According to DFT (r2SCAN), RbNb4O10 (space group C2/m) (remark: the magnetic order is undecided) has a site magnetic moment (max.) of 0.19 μB, a magnetic polarization J of 0.04 T and a magnitude of the spin polarisation P at the Fermi energy of 44 %.

At the r2SCAN+U level, KFeSi4O10 (space group P2_12_12, #18) shows a site magnetic moment (max.) of 3.84 μB, a magnetic polarization J of 0.00 T and a magnetic energy difference ΔE = E_other − EFM (lowest-energy other order) of -1 meV per magnetic atom.

At the r2SCAN+D4 level, Nb2Sb3S4 (space group P-1) (remark: the magnetic order is undecided) shows a site magnetic moment (max.) of 0.36 μB, a magnetic polarization J of 0.00 T, a magnitude of the spin polarisation P at the Fermi energy of 0.00 % and a magnetic energy difference ΔE = E_other − EFM (lowest-energy other order) of -4 meV per magnetic atom.

At the DFT (r2SCAN) level, the scandium iron cobalt silicide Sc2FeCo5Si2 (space group P4/mbm, #127) shows a site magnetic moment (max.) of 3.10 μB, a magnetic polarization J of 0.63 T, a magnitude of the spin polarisation P at the Fermi energy of 100 % and a magnetic energy difference ΔE = E_other − EFM (lowest-energy other order) of 58 meV per magnetic atom.

At the DFT (r2SCAN) level, ScCo2RuB2 (space group Cmmm) shows a site magnetic moment (max.) of 0.72 μB, a magnetic polarization J of 0.00 T, a magnitude of the spin polarisation P at the Fermi energy of 0.00 % and a magnetic energy difference ΔE = E_other − EFM (lowest-energy other order) of -8 meV per magnetic atom.

At the DFT (r2SCAN) level, Ag21Cd3Si7BO32 (space group R3, #146) (remark: the magnetic order is undecided) shows a site magnetic moment (max.) of 0.19 μB, a magnetic polarization J of 0.08 T, a magnitude of the spin polarisation P at the Fermi energy of 51 % and a magnetic energy difference ΔE = E_other − EFM (lowest-energy other order) of 2.4 meV per magnetic atom.

According to r2SCAN+U, the manganese vanadium oxide MnV2O7 (space group C2/c, #15) has a site magnetic moment (max.) of 2.56 μB, a magnetic polarization J of 0.00 T and a magnetic energy difference ΔE = E_other − EFM (lowest-energy other order) of -6 meV per magnetic atom.

At the DFT (r2SCAN) level, the lithium silver gold fluoride Li7Ag32AuF40 (space group P4, #75) (remark: the magnetic order is undecided) shows a site magnetic moment (max.) of 0.52 μB, a magnetic polarization J of 0.01 T, a magnitude of the spin polarisation P at the Fermi energy of 7 % and a magnetic energy difference ΔE = E_other − EFM (lowest-energy other order) of 0.0 meV per magnetic atom.

At the DFT (r2SCAN) level, GdAsO4 (space group P2_1/c, #14) (remark: the magnetic order is undecided) shows a site magnetic moment (max.) of 6.89 μB, a magnetic polarization J of 1.07 T and a magnetic energy difference ΔE = E_other − EFM (lowest-energy other order) of 0.0 meV per magnetic atom.

At the r2SCAN+U level, NaMg3Ti7SiO16 (space group P1, #1) shows a site magnetic moment (max.) of 0.68 μB, a magnetic polarization J of 0.00 T and a magnetic energy difference ΔE = E_other − EFM (lowest-energy other order) of -10 meV per magnetic atom.

At the DFT (r2SCAN) level, Heusler Co2MnSb (space group Fm-3m) shows a site magnetic moment (max.) of 3.60 μB, a magnetic polarization J of 1.31 T, a magnitude of the spin polarisation P at the Fermi energy of 100 % and a magnetic energy difference ΔE = E_other − EFM (lowest-energy other order) of 210 meV per magnetic atom.

According to DFT (r2SCAN), the Fe-Ni-Pt-Au compound FeNi4Pt4Au2 (space group R-3m, #166) (remark: the magnetic order is undecided) has a site magnetic moment (max.) of 3.22 μB, a magnetic polarization J of 0.57 T, a magnitude of the spin polarisation P at the Fermi energy of 55 % and a magnetic energy difference ΔE = E_other − EFM (lowest-energy other order) of 3 meV per magnetic atom.

According to DFT (r2SCAN), the zirconium hydride Zr4H (space group P3m1, #156) (remark: the magnetic order is undecided) has a site magnetic moment (max.) of 0.06 μB, a magnetic polarization J of 0.03 T and a magnitude of the spin polarisation P at the Fermi energy of 13 %.

According to DFT (r2SCAN), the Co-Be compound CoBe (space group Pm-3m, #221) (remark: the magnetic order is undecided) has a site magnetic moment (max.) of 0.51 μB, a magnetic polarization J of 0.31 T, a magnitude of the spin polarisation P at the Fermi energy of 64 % and a magnetic energy difference ΔE = E_other − EFM (lowest-energy other order) of 3.1 meV per magnetic atom.

According to r2SCAN+rVV10, the Ba-La-Ga compound Ba3La5Ga12 (space group P-6m2, #187) has a site magnetic moment (max.) of 0.09 μB, a magnetic polarization J of 0.03 T and a magnitude of the spin polarisation P at the Fermi energy of 2 %.

According to DFT (r2SCAN), CuNiW4O11Te2 (space group I-4m2) (remark: the magnetic order is undecided) has a site magnetic moment (max.) of 0.19 μB, a magnetic polarization J of 0.01 T, a magnitude of the spin polarisation P at the Fermi energy of 3 % and a magnetic energy difference ΔE = E_other − EFM (lowest-energy other order) of 1 meV per magnetic atom.

At the DFT (r2SCAN) level, the silver nickel oxide AgNiO2 (space group P2_1/m, #11) shows a site magnetic moment (max.) of 0.86 μB, a magnetic polarization J of 0.00 T, a magnitude of the spin polarisation P at the Fermi energy of 0.00 % and a magnetic energy difference ΔE = E_other − EFM (lowest-energy other order) of -8.5 meV per magnetic atom. Experimentally, AgNiO2 (2H delafossite, charge-ordered tripled cell, P6322) has an ordered moment of 1.552 μB (for Ni, 4 K, neutron powder diffraction).

According to r2SCAN+U, Cr8PaTiSn7As7O48 (space group C2, #5) (remark: the magnetic order is undecided) has a site magnetic moment (max.) of 2.43 μB, a magnetic polarization J of 0.00 T and a magnetic energy difference ΔE = E_other − EFM (lowest-energy other order) of -1 meV per magnetic atom.

According to DFT (r2SCAN), Cd2Cr3IrS8 (space group C2/m) has a site magnetic moment (max.) of 2.79 μB, a magnetic polarization J of 0.00 T and a magnetic energy difference ΔE = E_other − EFM (lowest-energy other order) of -7 meV per magnetic atom.

According to DFT (r2SCAN), the europium tin tungsten oxide EuSn22WO48 (space group Cmm2, #35) (remark: the magnetic order is undecided) has a site magnetic moment (max.) of 6.16 μB, a magnetic polarization J of 0.00 T, a magnitude of the spin polarisation P at the Fermi energy of 0.00 % and a magnetic energy difference ΔE = E_other − EFM (lowest-energy other order) of -1 meV per magnetic atom.

According to DFT-PBEsol, the lithium magnesium palladium fluoride LiMg4PdF12 (space group P2_12_12, #18) (remark: the magnetic order is undecided) has a site magnetic moment (max.) of 0.59 μB, a magnetic polarization J of 0.06 T and a magnetic energy difference ΔE = E_other − EFM (lowest-energy other order) of 0.0 meV per magnetic atom.

At the hybrid DFT (HSE06) level, the yttrium aluminum vanadium oxide Y3Al3V2O12 (space group Ia-3d, #230) (remark: the magnetic order is undecided) shows a site magnetic moment (max.) of 1.56 μB, a magnetic polarization J of 0.21 T and a magnetic energy difference ΔE = E_other − EFM (lowest-energy other order) of 0.0 meV per magnetic atom.

At the DFT (r2SCAN) level, Ti5Au4 (space group P4/nmm) shows a site magnetic moment (max.) of 0.80 μB, a magnetic polarization J of 0.00 T, a magnitude of the spin polarisation P at the Fermi energy of 0.00 % and a magnetic energy difference ΔE = E_other − EFM (lowest-energy other order) of -9.7 meV per magnetic atom.

At the DFT (r2SCAN) level, Rb3MnRh2Sn5O16 (space group P-1, #2) shows a site magnetic moment (max.) of 3.30 μB, a magnetic polarization J of 0.00 T and a magnetic energy difference ΔE = E_other − EFM (lowest-energy other order) of -3 meV per magnetic atom.